Calculations on the (10-10) surface of wurtzite ZnO [P63mc] (5.7 Å film) with DFT (PBE) yield a calculated band gap of 1.30 eV. Experimentally, bulk ZnO (P63mc) has a band gap of 3.2 eV (300 K).

With LDA (VWN), we obtain for a 2D form of 1T-TaSe2 (2L) a calculated band gap of 0.00 eV. When bulk TaSe2 (P63/mmc) is measured, the band gap is 0 eV (a metal, no gap).

With HSE06 hybrid DFT, we obtain for the hafnium molybdenum tungsten oxide Hf2MoWO10 [Cm] a calculated band gap of 1.71 eV.

With DFT (PBEsol), we obtain for the scandium gallium nitride Sc3Ga2N5 [C2/m] a calculated band gap of 1.05 eV.

With DFT (PBE), we obtain for the (110) surface of stishovite (SiO2) [P42/mnm] (11.9 Å film) a calculated band gap of 3.87 eV. Experimentally, bulk SiO2 (P42/mnm) has an optical gap of 8.75 eV (single crystal, 290 K, optical absorption threshold).

With WC, we obtain for zinc-blende SiGe (1 1 0) (hydrogen-terminated film, 7.9 Å thick) a calculated band gap of 1.15 eV. Experimentally, Si0.5Ge0.5 (alloy, amorphous) has an optical gap of 1.43 eV (film, hydrogenated a-Si,Ge:H, about 50 at.% Ge, magnetron sputtered, Tauc plot).

Calculations on ZrSiC2 [P3m1] with PBE0@PBE yield a calculated band gap of 1.98 eV.

With HSE06@PBE, we obtain for the zinc cadmium tin oxide ZnCdSn2O6 [R3] a calculated band gap of 2.64 eV.

Calculations on the (1 0 1) surface plane of Th-Al compound Th2Al [I4/mcm] (d_slab = 4.5 Å) with r2SCAN meta-GGA yield a calculated band gap of 0.00 eV. In experiments on bulk Th2Al (C16 (Al2Cu type), I4/mcm), the band gap is 0 eV (a metal, no gap).

Calculations on the hafnium tungsten nitride HfWN2 [P-6m2] with DFT (PBEsol) yield a calculated band gap of 0.00 eV.

Calculations on the (110) surface of zinc-blende CuCl [F-43m] (9.4 Å film) with r2SCAN meta-GGA yield a calculated band gap of 1.47 eV. As measured, bulk CuCl (F-43m) has a band gap of 3.4 eV (0 K).

With HSE06@PBE, we obtain for a thin film exposing the (001) face of magnesium oxide MgO (~8 Å thick) a calculated band gap of 5.19 eV.

Calculations on vacancy-ordered double perovskite Rb2SnBr6 with HSE06@PBE yield a calculated band gap of 2.29 eV.

With HSE06@PBE, we obtain for Cd2ZnSTe2 (11-20) [P3m1] (d_slab = 6.5 Å) a calculated band gap of 2.37 eV.

With MS2, we obtain for Sn3Si5 [P-43m] a calculated band gap of 0.81 eV.

With PBE0, we obtain for the silver gallium bromide AgGaBr4 [Cmcm] a calculated band gap of 4.63 eV.

With DFT (PBE), we obtain for the (1 0 0) surface plane of platinum nickel germanide PtNiGe [Pmmn] (d_slab = 5.6 Å) a calculated band gap of 0.00 eV.

Calculations on the (11-20) surface of Ge5Si [P3m1] (6.1 Å film, hydrogen-capped) with HSE06@PBE yield a calculated band gap of 1.89 eV.

Calculations on the (0 1 0) surface plane of Zn-Bi compound ZnBi [Pbca] (d_slab = 4.1 Å) with DFT (PBE) yield a calculated band gap of 0.78 eV.

With RPBE, we obtain for the (10-10) surface of Mg3Cd3S3Te2Se [P31m] (6.5 Å film) a calculated band gap of 2.38 eV.

With PBE0@PBE, we obtain for HfZrGe2O8 [I-4] a calculated band gap of 6.64 eV.

With HSE06@PBE, we obtain for chalcopyrite AgGaTe2 (1 1 0) (d_slab = 8.9 Å) a calculated band gap of 1.93 eV. Experimentally, bulk AgGaTe2 (chalcopyrite, I-42d) has a band gap of 1.31 eV (300 K, direct).

With DFT-LDA, we obtain for beta-Co (1 1 1) (d_slab = 18.0 Å) a calculated band gap of 0.00 eV. In experiments on bulk Co (A1, Fm-3m), the band gap is 0 eV (metallic, no gap).

Calculations on wurtzite BeTe (11-20) (d_slab = 4.0 Å) with DFT (PBE) yield a calculated band gap of 2.89 eV. As measured, bulk BeTe (F-43m) has a band gap of 2.8 eV (indirect).